1. CuPt-ordered Ga2AsSb (space group R3m), +2.4% biaxial strain in the (11-20) plane: DFT (PBEsol) density of states within about 0.2 eV of the Fermi energy 0.038 states/eV per atom, strain energy Es 10.62 meV atom⁻¹, direction-averaged in-plane stress σip (positive for tension) 2.772 GPa
2. RuNbSr2O6 (space group I4/m, no. 87): MACE-MPA-0 (machine-learned potential) lowest ω_opt(Γ) (< 0 if imaginary) -45.14 cm-1
3. SnVO4 (space group Pnc2, no. 30): DFT (r2SCAN) (remark: doubtful: the gap is so narrow that the bands may be inverted) directional harmonic mean hole mass ⟨1/mh*⟩⁻¹ 1.697 m0
4. Ge2SeTe (space group Cm, no. 8), (010)-plane biaxial strain: +1%: DFT (LDA) cell volume per atom 24.1 Å^3/atom
5. ZrTiO4 (space group I-4m2), +0.8% biaxial strain in the (001) plane: hybrid DFT (HSE06) calculated energy gap 3.54 eV [lab value: unstrained ZrTiO4 (alloy, Pbcn): band gap 3.65 eV (diffuse reflectance at room temperature)]
6. ScInNa2O4 (space group P-3m1, no. 164): MACE-MPA-0 (machine-learned potential) (remark: without LO-TO splitting) ω_max(Γ) 584 cm-1
7. Pd2SiGe (space group P21), -2% uniaxial strain along [010]: vdW-DF-cx calculated energy gap 0.00 eV
8. Al2GaIn5As6Sb2 (space group Pm, no. 6): DFT (r2SCAN) ΔHf -0.35 eV atom⁻¹
9. CsCl-type CuTi, starting from the CsCl-type structure: DFT (PBE) (remark: doubtful: it includes the strain energy of another functional's geometry) ΔE relative to P3m1 -138.6 meV atom⁻¹
10. PdLi2 (space group P6/mmm, no. 191): PET-OMat-S (machine-learned potential) lowest ω_opt(Γ) (< 0 if imaginary) -125.2 cm-1
11. SnSSe (space group Cm, no. 8), +2% [010] uniaxial strain: PBE+D3(BJ) a-axis length 24.37 Å, b-axis length 3.828 Å, c-axis length 6.468 Å, calculated density 5.248 g/cm^3, nearest-neighbor distance averaged over all atoms 2.628 Å, smallest first-neighbour distance of tin 2.580 Å
12. Zn3HgCdS5 (space group R3m, no. 160), (0001)-plane biaxial strain: +1.6%: Stillinger-Weber (force field) strain energy Es 5.080 meV atom⁻¹, direction-averaged in-plane stress σip (positive for tension) 2.309 GPa
13. K4PBr (space group R-3m), on the lattice of K4PCl: DFT (PBEsol) (remark: doubtful) density of states within about 0.2 eV of the Fermi energy 0.107 states/eV per atom
14. Ga6TaNb (space group C2/m, no. 12): DFT (PBE) calculated energy gap 0.00 eV
15. AgCa2O6I (space group Fm-3m, no. 225): MACE-MPA-0 (machine-learned potential) (remark: without LO-TO splitting) ω_max(Γ) 671 cm-1
16. Pt2In (space group Fd-3m, no. 227): DFT (PBE) ΔHf -0.20 eV atom⁻¹